First-principles data

Calculations on Fe3Pb2 (space group R-3m) with r2SCAN meta-GGA yield a largest atomic moment of 2.77 μB, a magnetisation of 1.02 T, a size of the spin polarisation at Fermi level of 41 % and a lead of parallel spins over the best other order of 36 meV per magnetic atom.
With r²SCAN+U, we obtain for ZrV3O9 (space group C2) (remark: the magnetic order is undecided) a largest atomic moment of 0.67 μB, a magnetisation of 0.07 T and a lead of parallel spins over the best other order of 0.0 meV per magnetic atom.
With HSE06 hybrid DFT, we obtain for NiGeO2 (space group Pnma) a largest atomic moment of 1.69 μB, a magnetisation of 0.00 T and a lead of parallel spins over the best other order of -27 meV per magnetic atom.
Calculations on Ta4Fe4Si7 (space group I4/mmm) with r2SCAN meta-GGA yield a largest atomic moment of 1.58 μB, a magnetisation of 0.00 T, a size of the spin polarisation at Fermi level of 0.00 % and a lead of parallel spins over the best other order of -25 meV per magnetic atom.
With r2SCAN meta-GGA, we obtain for LuCoGe (space group Pnma) a largest atomic moment of 1.12 μB, a magnetisation of 0.00 T, a size of the spin polarisation at Fermi level of 0.00 % and a lead of parallel spins over the best other order of -58 meV per magnetic atom.
Measurements on Fe(OH)2 (P-3m1) find an ordered moment of 3.5 μB (for Fe, 10 K, neutron powder diffraction). Calculations on brucite-type iron dihydroxide with r²SCAN+U+rVV10 yield a largest atomic moment of 3.52 μB, a magnetisation of 0.00 T and a lead of parallel spins over the best other order of -1 meV per magnetic atom.
With r2SCAN meta-GGA, we obtain for Mn2FeGa3 (space group P4/mmm) a largest atomic moment of 3.38 μB, a magnetisation of 0.00 T, a size of the spin polarisation at Fermi level of 0.00 % and a lead of parallel spins over the best other order of -68 meV per magnetic atom.
With r²SCAN+U, we obtain for YMn7O12 (space group Im-3) a largest atomic moment of 3.51 μB, a magnetisation of 1.59 T, a size of the spin polarisation at Fermi level of 100 % and a lead of parallel spins over the best other order of 22 meV per magnetic atom.
With r2SCAN meta-GGA, we obtain for Fe13Co2 (space group C2/m) a largest atomic moment of 2.86 μB, a magnetisation of 2.54 T, a size of the spin polarisation at Fermi level of 63 % and a lead of parallel spins over the best other order of 106.4 meV per magnetic atom.
With r2SCAN meta-GGA, we obtain for Mn2Pd4InSb (space group R-3m) a largest atomic moment of 4.22 μB, a magnetisation of 0.79 T, a size of the spin polarisation at Fermi level of 18 % and a lead of parallel spins over the best other order of 25 meV per magnetic atom.
When Mn3AlC (Pm-3m) is measured, the ordered moment is 1.25 μB (perovskite type, for Mn) and the saturation moment per atom is 0.756 μB. Calculations on Mn3AlC (space group Pm-3m) with r2SCAN meta-GGA yield a largest atomic moment of 2.96 μB, a magnetisation of 0.00 T, a size of the spin polarisation at Fermi level of 0.00 % and a lead of parallel spins over the best other order of -16 meV per magnetic atom.
Calculations on Mn5Fe3 (space group Cmmm) with r2SCAN meta-GGA yield a largest atomic moment of 3.67 μB, a magnetisation of 1.02 T and a size of the spin polarisation at Fermi level of 84 %.
With r²SCAN+rVV10, we obtain for LaVOTe2 (space group C2/m) a largest atomic moment of 2.17 μB, a magnetisation of 0.23 T, a size of the spin polarisation at Fermi level of 81 % and a lead of parallel spins over the best other order of 5 meV per magnetic atom.
Calculations on Ti3Co2Ga3 (space group P6_3/mcm) with DFT (PBEsol) yield a largest atomic moment of 0.81 μB, a magnetisation of 0.00 T, a size of the spin polarisation at Fermi level of 0.00 % and a lead of parallel spins over the best other order of -5 meV per magnetic atom.
When La2NiO4 (Cmce) is measured, the ordered moment is 1.7 μB (for Ni, roughly, by neutron diffraction). With r²SCAN+U, we obtain for La2NiO4 (space group Cmce) a largest atomic moment of 1.61 μB, a magnetisation of 0.00 T and a lead of parallel spins over the best other order of -120 meV per magnetic atom.
Calculations on Mg3NiO4 (space group Pm-3m) with r²SCAN+U yield a largest atomic moment of 1.65 μB, a magnetisation of 0.00 T and a lead of parallel spins over the best other order of -138.3 meV per magnetic atom.
With r2SCAN meta-GGA, we obtain for Rb8Co3O8 (space group I-4) (remark: the magnetic order is undecided) a largest atomic moment of 2.62 μB, a magnetisation of 0.32 T and a lead of parallel spins over the best other order of 0.0 meV per magnetic atom.
Calculations on Ce3Al (space group P6_3/mmc) with r2SCAN meta-GGA (remark: the magnetic order is undecided) yield a largest atomic moment of 0.79 μB, a magnetisation of 0.00 T, a size of the spin polarisation at Fermi level of 0.00 % and a lead of parallel spins over the best other order of -1 meV per magnetic atom.
When FeVO4 (P-1) is measured, the ordered moment is 4.51 μB (for Fe, the largest of three sites, along the ellipse's major axis, at 2 K, by neutron diffraction). With r2SCAN meta-GGA, we obtain for FeVO4 (space group Cmcm) a largest atomic moment of 3.86 μB, a magnetisation of 0.00 T and a lead of parallel spins over the best other order of -46 meV per magnetic atom.
With r2SCAN meta-GGA, we obtain for RhPt3 (space group I4/mmm) a largest atomic moment of 0.98 μB, a magnetisation of 0.40 T, a size of the spin polarisation at Fermi level of 7 % and a lead of parallel spins over the best other order of 48 meV per magnetic atom.
Calculations on Mn7Fe (space group Fm-3m) with r2SCAN meta-GGA yield a largest atomic moment of 3.84 μB, a magnetisation of 1.19 T, a size of the spin polarisation at Fermi level of 84 % and a lead of parallel spins over the best other order of -178 meV per magnetic atom.
With r2SCAN meta-GGA, we obtain for LiPrSb (space group Pnma) (remark: 4f moments left out) a largest atomic moment of 0.16 μB, a magnetisation of 0.00 T, a size of the spin polarisation at Fermi level of 0.00 % and a lead of parallel spins over the best other order of -9 meV per magnetic atom.
With r2SCAN meta-GGA, we obtain for CoNiSi (space group Pnma) (remark: the magnetic order is undecided) a largest atomic moment of 1.20 μB, a magnetisation of 0.00 T, a size of the spin polarisation at Fermi level of 0.00 % and a lead of parallel spins over the best other order of -2 meV per magnetic atom.
With r2SCAN meta-GGA, we obtain for Ti4WBi2 (space group I4/mcm) (remark: the magnetic order is undecided) a largest atomic moment of 0.21 μB, a magnetisation of 0.00 T, a size of the spin polarisation at Fermi level of 0.00 % and a lead of parallel spins over the best other order of -2 meV per magnetic atom.
With r2SCAN meta-GGA, we obtain for La2InO2 (space group I4/mmm) a largest atomic moment of 0.65 μB, a magnetisation of 0.00 T and a lead of parallel spins over the best other order of -32 meV per magnetic atom.
With r2SCAN meta-GGA, we obtain for Sc6Ga2N (space group Fm-3m) (remark: the magnetic order is undecided) a largest atomic moment of 0.08 μB, a magnetisation of 0.08 T, a size of the spin polarisation at Fermi level of 4 % and a lead of parallel spins over the best other order of 1 meV per magnetic atom.
Calculations on FePd10B3 (space group Fm-3m) with r2SCAN meta-GGA yield a largest atomic moment of 3.66 μB, a magnetisation of 0.00 T, a size of the spin polarisation at Fermi level of 0.00 % and a lead of parallel spins over the best other order of -28 meV per magnetic atom.
With r2SCAN meta-GGA, we obtain for GdFeAl4 (space group Pmma) a largest atomic moment of 7.14 μB, a magnetisation of 0.00 T and a size of the spin polarisation at Fermi level of 0.00 %.
With r2SCAN meta-GGA, we obtain for RbIrF6 (space group R-3m) a largest atomic moment of 0.91 μB, a magnetisation of 0.00 T and a lead of parallel spins over the best other order of -3 meV per magnetic atom.
Calculations on Magnéli phase tetravanadium heptoxide with r2SCAN meta-GGA yield a largest atomic moment of 1.29 μB, a magnetisation of 0.64 T, a size of the spin polarisation at Fermi level of 100 % and a lead of parallel spins over the best other order of 28 meV per magnetic atom.
With r2SCAN meta-GGA, we obtain for TiMo3Mn2B4 (space group Amm2) a largest atomic moment of 2.64 μB, a magnetisation of 0.00 T, a size of the spin polarisation at Fermi level of 0.00 % and a lead of parallel spins over the best other order of -5 meV per magnetic atom.
With r2SCAN meta-GGA, we obtain for Fe3GaSi2 (space group P6/mmm) a largest atomic moment of 2.02 μB, a magnetisation of 0.00 T, a size of the spin polarisation at Fermi level of 0.00 % and a lead of parallel spins over the best other order of -45 meV per magnetic atom.